Calculated properties

When InTe2 [No. 63] is calculated with HSE06+D3(BJ), the computed band gap is 0.00 eV.
When MnPtSe4 [C2/m] is calculated with rev-vdW-DF2, the net moment is 0.45 μB per atom.
When CuAs2O4 (copper(II) metaarsenite) [No. 135] (+1.5% biaxial strain in the (110) plane) is calculated with DFT (LDA), the net moment is 0.00 μB per atom. Experiment gives CuAs2O4 (P42/mbc) a net moment of 0.15 μB/atom (at 1.85 K, by SQUID magnetometry, on randomly oriented crystals).
When Hg2ZnSb2 [No. 156] (-0.5% biaxial strain in the (0001) plane) is calculated with DFT (r2SCAN), the lattice constant a is 4.361 Å, the lattice constant c is 7.891 Å, the density is 9.071 g/cm³, the mean distance to the nearest neighbour is 2.864 Å, the shortest distance from Sb to its first shell of neighbours is 2.759 Å and the longest distance from Sb to its first shell of neighbours is 3.141 Å.